First-principles data

When Cd3SnSe3Te [P3m1] is calculated with DFT-PBEsol, the mean electron effective mass is 0.11 electron masses. When hafnium zirconium oxide (HfZr3O8) [P-4m2] (-0.8% (001) biaxial strain) is calculated with DFT-PBE, the mean electron effective mass is 0.91 electron masses. In the lab, CdSe (F-43m) shows an electron mass of 0.119 m_e (film, doped, 10.5 nm, 4.2 K, cyclotron resonance). We ran DFT-PBEsol on sphalerite-type CdSe (-1% (001) biaxial strain) and found that its mean electron effective mass is 0.05 electron masses. We ran rSCAN on Pb4SSeTe2 [Pm] (remark: doubtful) and found that its mean electron effective mass is 0.22 electron masses.